First-principles data

compound, space group, case, theory, remark, result, experimental value
monoclinic Ni5Pd, "C2/m, monoclinic", -, DFT (PBEsol), -, volume 11.2 Å³/atom, -
orthorhombic NbO8SnV2, "Immm, orthorhombic", -, DFT (PBEsol), doubtful: the cell and its end members may not have kept one structure, VSnO4–NbVO4 mixing energy (Cmmm endmembers as reference) 16.61 meV/atom, -
quartz (O2Si), "P3121, trigonal", -, PBEsol+D3, -, calculated largest gap near EF 5.742 eV; calculated ε(lowest unoccupied) − ε(highest occupied) 5.742 eV, "band gap 8.9 eV (hexagonal, direct)"
2H-Te2W, -, "two-dimensional crystal, 2L", HSE06@PBE, -, VBM depth below vacuum 4.77 eV, -
B3 AlAs(1 1 0) surface, -, slab thickness = 4.0 Å, DFT (PBEsol), -, VBM depth below vacuum 5.66 eV, AlAs (F-43m): ionisation energy 6 eV
In2SeS, R3m, "I substituting for Se, 1 in 7", MACE-MPA-0+D3(BJ) (machine-learned potential), -, substitution energy -0.12 eV, -
Mo3CrN4, P-3m1, "(10-10) surface, 12.3 Å film", DFT (r2SCAN), doubtful, γ_surf 2.25 J m⁻², -
cubic NiPd3Sn4Zr4, "P-43m, cubic", -, DFT (r2SCAN), -, enthalpy of formation -0.84 eV per atom, -
TaMoO4, P21/c, "(001) surface, 9.9 Å film", DFT (PBEsol), "doubtful: the cells may differ in a second way, such as a distortion that only some of them made, so their differences needn't come from the stated change", DOS within ~0.2 eV of EF 0.207 states/eV per atom, -
C15 Co2Ti, -, "neutral missing Co atom, supercell size: 24 atoms", DFT (r2SCAN), -, DOS within ~0.4 eV of EF 1.111 states/eV per atom; spin polarization P close to the Fermi level -35.91 %; total spin magnetic moment of the cell 12.86 μB; largest local magnetic moment (spin contribution) 1.441 μB, -
rock-salt InSb, "Fm-3m, cubic", -, r2SCAN+D4, -, calculated E_gap 0.00 eV, "InSb (sphalerite, F-43m): band gap 0.18 eV (at Γ)"
SiGeO4, P63mc, -, HSE06@PBE, -, calculated E_gap 5.76 eV, -
wurtzite InN(11-20) surface, -, slab thickness = 7.0 Å, rev-vdW-DF2, -, VBM depth below vacuum 5.51 eV, -
TiIrSi2, Pmn21, "(100) surface, 7.9 Å film", PW91, doubtful: it includes the strain energy of another functional's geometry, γ_surf 1.34 J m⁻², -
ordered GeSe0.5S0.5, -, two-dimensional crystal, LAK, -, VBM depth below vacuum 4.74 eV, -
hexagonal ordered W0.5Mo0.5S2, "P-6m2, hexagonal", "substitutional Re impurity at the Mo site, 1 of 4 replaced", PBE+D3(BJ), -, length of lattice vector a 3.149 Å; unit-cell edge length c 12.06 Å; average of the 6 shortest interatomic distances from the doping site 2.389 Å; relative change in mean atomic volume -0.477 %, -
PbSn4Se5, I4/mmm, -, DFT (PBE), doubtful: it includes the strain energy of another functional's geometry, enthalpy of formation -0.43 eV per atom, -
monoclinic AlGaO3(1 0 0) surface, "C2/m, monoclinic", slab thickness = 17.7 Å, HSE06@PBE, -, calculated Eg^dir 5.159 eV, "AlGaO3 (alloy, R-3c): band gap 6.45 eV (film, XPS energy-loss onset)"
monoclinic AgAu3La3Sn4, "Cm, monoclinic", -, DFT (PBEsol), -, volume 24.2 Å³/atom, -
trigonal ordered In0.5Ga0.5N, "P3m1, trigonal", -, DFT (PBEsol), -, volume 13.4 Å³/atom, -
rhombohedral ordered AlP0.5As0.5(11-20) surface, "R3m, rhombohedral", slab thickness = 7.9 Å, PBE0@PBE, -, calculated Eg^dir 2.907 eV, -
C15 Ir2La, -, -, SCAN, "doubtful: the average over energy may be far from the value at the Fermi level itself, and can even change the other way", DOS within ~0.4 eV of EF 0.681 states/eV per atom, -
Cu2GaAl2, P3m1, "(11-20) surface, 4.1 Å film", DFT (PBEsol), -, γ_surf 1.07 J m⁻², -
AuAlS2, P63/mmc, "Cd substituting for Au, 12.5% Cd", DFT (PBE), -, length of lattice vector a 3.579 Å; unit-cell edge length c 14.40 Å; average of the 2 shortest interatomic distances from the doping site 2.551 Å; relative change in mean atomic volume 0.626 %, -